Calculated properties

Ga2Nb2C (R-3m) by phonons alone in PBEsol, at 300 K => electronic mean free path ℓ at T = 300 K 3.3 nm
L12 Pt3In (Pm-3m) by r2SCAN, for the best-conducting or the mean polarisation => energy of the first plasmon for the polarisation of highest conductivity or averaged over polarisations 22.95 eV
1T-Sc2CCl2 (P-3m1) by r2SCAN+rVV10 => conduction-band effective mass 0.62 m0
GaZn (R-3m) by r2SCAN+rVV10 => total magnetic moment per atom 0.0 μ_B/atom
SbOBr (C2/c) by r2SCAN+D4 => density ρ 4.92 g/cm3
CsRbAu (Cmcm) by DFT-r2SCAN => ΔHf -0.2 eV/atom
Li2BaZnAs2 (P21/c) by DFT-HSE06 => calculated band gap Eg 1.2 eV
alphaII-oxovanadium(V) phosphate by r2SCAN+rVV10 => density ρ 3.41 g/cm3, cohesion energy 5.70 eV/atom
CaPdZn (Pnma) by DFT-r2SCAN => degree of current spin polarization (negative when minority-spin dominated) 0.0 %, plasma frequency anisotropy ωp,max/ωp,min 1.19
RhTe6Cl3 (R-3c) by r2SCAN+rVV10 => conduction-band density of states effective mass 2.91 m0, lightest principal electron mass 0.58 m0, effective electron mass mn* in the direction of largest mass 1.43 m0, vertical energy gap from the conduction band edge to the next band up 0.12 eV, hole density-of-states effective mass 1.09 m0, effective hole mass mh* along the direction of smallest mass 0.56 m0
ThBaAsTe (R3m) by r2SCAN+rVV10, for the best-conducting or the mean polarisation => energy of the first plasmon for the polarisation of highest conductivity or averaged over polarisations 11.25 eV
KOH (Cmc21) by r2SCAN+rVV10 => cell volume per atom 13 Å^3/atom; vs lab value: KOH (P21/c): volume = 14.04 Å³/atom (diffraction)